First-principles data

ZrTaC2 (R-3m); LDA; computed electronic band gap: 0.00 eV
rock-salt zirconium(III) nitride; r2SCAN; modulus of rigidity: 158 GPa; modulus of elasticity: 396 GPa; vs expt.: shear modulus = 157 GPa (cubic rocksalt), Young's modulus = 510 GPa (fcc)
AuRhS2 (R3m); r²SCAN+rVV10; E_form: -0.29 eV per atom
Sr3Zr4N7 (P21/m); r2SCAN; magnetization M: 0.00 μ_B/atom
(111) AcRu2Ge2 surface (No. 70); r2SCAN; surface energy σ: 1.23 J m-2
(211) Sr8Hf3Ge5O24 surface (No. 139); r2SCAN; surface energy σ: 1.56 J m-2
(0001) RbTl3Cl2F2 surface (No. 166); r²SCAN+rVV10; surface energy σ: 0.30 J m-2
Li2MoO4 (lithium orthomolybdate) (No. 148); r²SCAN+U; computed direct band gap: 4.90 eV
(001) MgNi26Pd2In8Ga3N8 surface (No. 6); r2SCAN (remark: on the MgNi2In3 side of (001), C next to Ni, O to Mg and Ni); r2SCAN CO2(g) dissociative chemisorption barrier: 0.14 eV; r2SCAN E_act for CO2_ads dissociation: 0.75 eV; r2SCAN transition-state energy for CO2 dissociation: 0.14 eV
K2SnS3 (P-1); PBEsol; weighted surface energy of the Wulff shape: 0.16 J m-2; percentage of total facet area from the dominant form in the equilibrium morphology: 19 %; Wulff shape flatness: 1.34; equilibrium crystal shape (ECS) elongation: 1.31; Wulff shape sphericity Ψ: 0.87; E_form (5 nm NP): -0.886 eV per atom
(001) Ag2BiIClF3 surface (No. 2); r2SCAN; valence band maximum below the vacuum level: 6.06 eV
AgCu2TaS4 (No. 111); r2SCAN; bulk modulus B: 35 GPa
(133) NiPt6Al2 surface (No. 69); r2SCAN; workfunction: 5.17 eV
Li7AlNb2O10 (P-1); r2SCAN; magnetization M: 0.00 μ_B/atom
Ta2NbB6 (No. 166); r2SCAN; bulk modulus B: 296 GPa
Cu6Ga2Al (No. 189); PBEsol; E_form: -0.12 eV per atom
gurimite (barium orthovanadate); DD-RSH-CAM; computed fundamental gap at the DD-RSH-CAM level: 7.22 eV; vs expt.: band gap = 3.8 eV (powder, diffuse reflectance)
Mg3Se2I2 (No. 166); r2SCAN; magnetization M: 0.00 μ_B/atom
Sr3NiCu2 (No. 63); r2SCAN; E_form: -0.05 eV per atom
PtAg2 (No. 71); r2SCAN; magnetization M: 0.00 μ_B/atom
SrZnF4 (No. 88); HSE06; computed direct band gap: 7.61 eV
Na5InTe3 (No. 14); r²SCAN+rVV10; E_form: -0.90 eV per atom
NdSiTe (No. 129); r²SCAN+rVV10; theoretical density: 6.28 g/cm^3; energy relative to competing phases: 297 meV atom⁻¹; N(E_F): 0.61 per eV per atom
Na2PtCuAl4Ge2 (No. 139); PBEsol; bulk modulus B: 56 GPa
Zn15Hf16OsO48 (No. 1); r2SCAN; magnetization M: 0.00 μ_B/atom
MnAl7Nb7WO32 (Pm); r2SCAN; magnetization M: 0.00 μ_B/atom
BaPtAs (P213); r2SCAN; theoretical density: 8.75 g/cm^3; energy relative to competing phases: -107 meV atom⁻¹; cohesive energy: 4.69 eV per atom; N(E_F): 0.28 per eV per atom
Zn8FeGa3O9N3 (No. 1); r2SCAN; mean atomic volume: 11.8 Å³ per atom
NiTe3 (P-3m1), compare: mixture; PBEsol; volume V from the PBE functional revised for solids (PBEsol): 24.00 Å³ per atom; energy of formation ΔE_f (GGA-PBEsol): -0.136 eV per atom
WB2S4 (No. 156); r²SCAN+rVV10; E_form: -0.66 eV per atom
Sr15LaAcHf15O48 (No. 1); r²SCAN0; computed electronic band gap: 6.73 eV
MnFeSi2 (P21); r2SCAN; modulus of rigidity: 118 GPa; modulus of elasticity: 294 GPa